Calculated properties

- AlB2-type TaB2 (P6/mmm), at 4 GPa: SCAN calculated band gap 0.00 eV; vs expt.: TaB2 (P6/mmm) at ambient pressure: band gap = 0 eV (metallic, no gap)
- Zn2InAl3O8 (R-3m, No. 166), at a pressure of 8 GPa: DFT-PBE volume 10.2 Å³/atom
- CaZnAsF (P-6m2, No. 187), at a pressure of 6 GPa: DFT-r2SCAN volume 22.4 Å³/atom
- WMo (Cmmm, No. 65), uniaxially strained by +1% along [001]: DFT-PBEsol longest distance from W to its first shell of neighbours 2.742 Å, mean transverse strain -0.303 %
- NiAs-type MnSe (P63/mmc), +2% biaxial strain in the (0001) plane: DFT-PBE volume 19.6 Å³/atom; vs expt.: unstrained MnSe (P63mc): volume = 24.70 Å³/atom (diffraction)
- InBTeF4 (F-43m, No. 216): DFT-PBEsol (remark: doubtful) lowest optical phonon at the zone centre (negative if imaginary) 51.56 cm⁻¹
- tetragonal SrZrO3 (I4/mcm, No. 140), uniaxially strained by -3% along [110]: DFT-PBE energy relative to the unstrained cell 9.712 meV/atom, uniaxial stress, positive in tension -7.465 GPa
- K2Sb2Ni2O7 (P-3m1, No. 164): PBE+U lattice constant a 5.820 Å, lattice constant c 8.279 Å
- Li2TaNbO6 (P4/mmm, No. 123): r2SCAN+rVV10 (remark: doubtful) mean electron mass 0.43 m_e
- zinc-blende GaN (F-43m), +2.4% biaxial strain in the (110) plane: PW91 volume 12.5 Å³/atom; vs expt.: unstrained GaN (P63mc): volume = 11.52 Å³/atom (diffraction)
- CoSi (P63/mmc), started as NiAs type: DFT-PBEsol volume 12.0 Å³/atom
- Sr2HfTiO6 (Amm2): DFT-r2SCAN (remark: doubtful) mean electron mass 2.85 m_e
- HfZr3O8 (Amm2, No. 38), at a pressure of 5 GPa: HSE06@PBE calculated smallest direct gap 6.251 eV
- Hf2Ti3SiCN3 (Imm2, No. 44): DFT-PBE volume 12.9 Å³/atom
- Rb2PdF6 (Fm-3m, No. 225): LDA (VWN) mean electron mass 2.45 m_e
- LuInAl2As4 (P4/mmm, No. 123): PET-OMAD-S (machine-learned potential) energy of formation -0.36 eV/atom